DFT results

[r2SCAN meta-GGA] B2 YMg in Pm-3m, no spin: volume = 27.8 Å³ per atom; vs lab value: YMg (Pm-3m): volume 27.65 Å³/atom (diffraction)
[the study of doping limits (r2SCAN, against HSE06's band edges)] GaInTe3 in Cc, No. 9: n-type doping limit below the conduction-band bottom = 0.13 eV, p-type doping limit above the valence-band top = -0.07 eV